First-principles data

| Compound | Symmetry | System | Theory | Remark | Result | experimental value |
|---|---|---|---|---|---|---|
| PtSb$_2$ (platinum diantimonide) | P$\bar{3}$m1, no. 164 | - | DFT (LDA) | - | V/N 22.9 A^3/atom | PtSb2 (Pa-3): volume 22.28 Å³/atom (diffraction) |
| TiSi$_3$O$_8$ | C2/m, no. 12 | +2.25% isotropic strain within the (010) plane | rigid-ion Morse (force field) | - | E$_{strained}$ − E$_{unstrained}$ 9.975 meV per atom; average in-plane stress (tensile positive) 7.581 GPa | - |
| Pt8Ge3Si | Pmm2 | - | MACE-MPA-0 (machine-learned potential) | doubtful: it relaxed to a cell whose proportions differ from the given one's by over 8% | softest optical mode frequency at q = 0 (negative if unstable) -108.1 cm-1 | - |
| HgMg$_2$Ba$_3$B$_3$O$_9$F$_3$ | R3, no. 146 | - | SevenNet-0 (machine-learned potential) | - | heat of formation -2.73 eV per atom | - |
| NiZnSi$_2$O$_6$ | C2/c, no. 15 | - | DFT-PBEsol | - | m$_e$* 3.81 m₀ | - |
| TiSr$_2$GeO$_6$ | Fm$\bar{3}$m, no. 225 | - | DFT-PBEsol | - | softest optical mode frequency at q = 0 (negative if unstable) 44.05 cm-1; mean clamped-ion dielectric constant 5.148 | - |
| BaNCOCl | P2$_1$/m, no. 11 | - | DFT-PBEsol | - | m$_e$* 0.75 m₀ | - |
| rhombohedral perovskite LaGaO$_3$ | - | ε$_{biax}$ = +2.4% in the (0001) plane, all other strains zero | DFT-PBE | - | softest optical mode frequency at q = 0 (negative if unstable) 41.60 cm-1 | - |
| TaV3O8 | Cmmm | - | DFT-PBEsol | - | heat of formation -2.56 eV per atom | - |
| SnKS$_2$ | R$\bar{3}$m, no. 166 | under uniaxial strain of +3% in the [0001] direction, other dimensions fixed | DFT-PBEsol | - | theoretical bandgap 0.00 eV | - |
| Ge2ZrTiO6 | Fm-3m | - | MACE-MPA-0 (machine-learned potential) | - | softest optical mode frequency at q = 0 (negative if unstable) -250.5 cm-1 | - |
| wurtzite indium arsenide | P6$_3$mc, no. 186 | - | DFT-PBEsol | - | softest optical mode frequency at q = 0 (negative if unstable) 38.35 cm-1 | - |
| TiSnS4 | P3m1 | - | DFT-HSE06 | - | theoretical direct band gap 1.355 eV | - |
| GaAlSc$_2$SiO$_8$ | Cm, no. 8 | - | DFT-PBEsol | - | shortest Sc–X distance (X in the first shell) 1.941 angstrom; largest Sc–ligand distance in the first coordination shell 2.070 angstrom | - |
| ZnSiO$_3$ (zinc metasilicate) | R32, no. 155 | +2% isotropic strain within the (0001) plane | MACE-MPA-0 (machine-learned potential) | - | E$_{strained}$ − E$_{unstrained}$ 9.963 meV per atom; average in-plane stress (tensile positive) 8.387 GPa | - |
| Zn$_2$MgO$_3$ | P3m1, no. 156 | - | DFT-PBE | - | stiffness matrix element C33 214.1 GPa; stiffness matrix element C44 36.58 GPa; ν$_H$ 0.345; speed of sound (longitudinal, polycrystalline) 6.285 km s⁻¹; S-wave velocity of the polycrystalline material 3.059 km s⁻¹; Debye temperature from elastic constants 443.6 K | - |
| WMoTa$_2$Si$_8$ | C222, no. 21 | - | DFT-PBE | - | D$_{calc}$ 8.398 g/cm^3; average nearest-neighbor distance 2.533 angstrom; unit-cell parameter a 8.441 angstrom; lattice constant b 8.639 angstrom; c-axis length 4.698 angstrom; average nearest-neighbor distance at the 14-coordinate Ta site 2.850 angstrom | - |
| GaTlSSe | P3m1, no. 156 | - | PBE+D3(BJ) | doubtful: the gap is so narrow that the bands may be inverted | harmonic average of the effective mass of holes over crystal directions 0.280 m₀ | - |
| defect chalcopyrite cadmium thioaluminate | I$\bar{4}$, no. 82 | +2% isotropic strain within the (110) plane | rev-vdW-DF2 | - | V/N 23.1 A^3/atom | unstrained CdAl2S4 (I-4): volume 22.82 Å³/atom (diffraction) |
| Fe (iron) | Fm$\bar{3}$m, no. 225 | - | DFT (LDA) | - | electronic DOS in a window of about ±0.2 eV centered on the Fermi energy 1.573 states/eV per atom; average band velocity magnitude at E$_F$ 3.876 10⁵ m/s; G$_H$ 198.2 GPa; Young's modulus E in the Hill approximation 498.7 GPa; stiffness matrix element C11 504.6 GPa; stiffness matrix element C12 262.9 GPa | Fe (Im-3m): Young's modulus 212 GPa (polycrystal, 293 K, flexural resonance); Fe (α bcc, Im-3m): shear modulus 82 GPa |
| Bi$_5$SbSeTe$_8$ | - | sheet | HSE06@PBE | - | theoretical bandgap 1.16 eV | - |
| NbS$_2$ (niobium disulfide) | - | sheet, cell parameters taken from HfS$_2$ | DFT-PBE | - | E$_{vac}$ − E$_F$ 5.48 eV | - |
| NbTaO$_4$ | Cmmm, no. 65 | - | revPBE | - | electronic DOS in a window of about ±0.2 eV centered on the Fermi energy 0.498 states/eV per atom | - |
| RuBr$_3$ (ruthenium(III) bromide) | P6$_3$/mcm, no. 193 | +2.4% isotropic strain within the (0001) plane | PBE+D3(BJ) | - | electronic DOS in a window of about ±0.2 eV centered on the Fermi energy 0.756 states/eV per atom; E$_{strained}$ − E$_{unstrained}$ 2.065 meV per atom; average in-plane stress (tensile positive) 0.639 GPa | - |